First-principles data

At the r2SCAN+rVV10 level, the (01-13) surface of Li3YBi2 [P-3m1] shows a γ_surf of 0.68 J m-2.

According to HSE, Sr₂BeN₂ [No. 139] has a calculated minimum direct band gap of 1.83 eV and a calculated energy gap including spin-orbit interaction of 1.79 eV.

According to r²SCAN, SnIrTe [No. 14] (element: Sn) has a ¹¹⁹Sn ΔδIS (max − min over sites) of 0.00 mm/s and a ¹¹⁹Sn QS of 2.58 mm/s.

At the diffusion Monte Carlo on cohesion (with LDA's fixed nodes) level, Ca₂P₂S₆ [No. 14] shows a DMC cohesive energy of 4.06 eV atom⁻¹.

According to r²SCAN, CoGeO3 [C2/c] has a ΔEf of -1.54 eV atom⁻¹.

At the r²SCAN level, TiVC [No. 122] shows a ΔEf of -0.63 eV atom⁻¹.

At the r2SCAN+D4 level, C4H2O2SCl2 [C2/c] shows a volume of 15.0 A^3/atom. Measurements on C4H2O2SCl2 (C2/c) find a volume of 15.96 Å³/atom (296 K, diffraction).

At the r²SCAN level, the (10-17) surface of BaSrO2 [R-3m] shows a γ_surf of 0.66 J m-2.

At the HSE level, AgAlGeTe₄ [No. 82] shows a calculated minimum direct band gap of 1.76 eV.

According to the RPA on the bulk modulus (on r2SCAN's orbitals), Ta₄NbRe₃ [No. 47] has a bulk modulus in the random-phase approximation of 270.5 GPa.

According to r2SCAN+rVV10, wurtzite CdTe [No. 186] has a calculated energy gap of 1.23 eV. When CdTe (P63mc) is measured, the band gap is 1.47 eV (film, UV-Vis absorption).

According to r²SCAN, Li₂In(HPO₄)(PO₄) [No. 4] has a density of 3.53 g/cc, a ΔE vs. competing phases of -8 meV atom⁻¹ and a crystal binding energy relative to isolated atoms of 4.95 eV atom⁻¹.

According to r²SCAN, the (113̄) surface of La₂Rh₂Sn [No. 15] has a work function Φ of 3.24 eV.

At the r²SCAN level, the (221) surface of B2 RuGa [Pm-3m] shows a γ_surf of 2.15 J m-2.

At the r²SCAN level, BaSiTeO₆ [No. 149] shows a density of 5.14 g/cc, a ΔE vs. competing phases of 18 meV atom⁻¹ and a crystal binding energy relative to isolated atoms of 5.18 eV atom⁻¹.

According to AMSET (on r2SCAN's bands), Bi₂InSe₄I [No. 12] has an electron drift mobility in the PV cell of 54.1 cm² V⁻¹ s⁻¹ and a μp in the cell of 5.9 cm² V⁻¹ s⁻¹.

According to r²SCAN, the (31-2) surface of YZr4N4 [C2/m] has a γ_surf of 1.49 J m-2.

At the G₀W₀@r2SCAN level, trigonal Y₂O₂S shows an energy difference between the lowest direct and fundamental quasiparticle gaps (G₀W₀, r²SCAN starting point) of 0.10 eV.

According to AFQMC on cohesion (against r2SCAN), InAsS₄ [No. 82] has an auxiliary-field quantum Monte Carlo correction to the cohesive energy of 0.11 eV atom⁻¹.

According to r²SCAN, the (111) surface of SrAg₃Sb₂ [No. 12] has a work function Φ of 4.28 eV.

According to r²SCAN, SrAg₁₀Al₂ [No. 69] has a bulk modulus K of 85 GPa.

According to r2SCAN+U, spinel Cu₂GeO₄ [No. 141] has a density of 5.88 g/cc and a ΔE vs. competing phases of 16 meV atom⁻¹.

At the r²SCAN level, HfAu3 [Pmmn] shows a volume of 18.0 A^3/atom.

According to GW (G₀W₀@HSE06), Ba₃PbF₈ [No. 139] has a calculated energy gap of 9.11 eV.

At the the relaxation of a second structure type (r2SCAN+rVV10) level, YN [No. 194] shows a ΔEg (DFT, original phase → rock salt) of -0.53 eV and a change in volume ΔV/V0 upon conversion to the B1 (rock salt) phase of -14.5 %.

At the HSE level, Ba₂SrSeO₆ [No. 225] shows a calculated energy gap of 4.67 eV.

At the the RPA on formation and cohesion (on r2SCAN's orbitals) level, V3WIr4 [Cmmm] shows a RPA formation energy of -0.466 eV atom⁻¹.

At the r²SCAN level, the (102) surface of LiCaGe₂ [No. 62] shows a γ_surf of 0.59 J m-2.

According to r²SCAN, VP₂ [No. 12] has a ΔEf of -0.66 eV atom⁻¹.

According to r²SCAN, the (101̄) surface of HfNb₆Mo₂ [No. 12] has a γ_surf of 2.38 J m-2.

At the rev-vdW-DF2 level, TeCl [No. 12] shows a density of 4.60 g/cc and a ΔE vs. competing phases of 13 meV atom⁻¹.

At the r²SCAN level, the (101̄2) surface of Mn₅Ge₃ [No. 193] shows a γ_surf of 1.15 J m-2.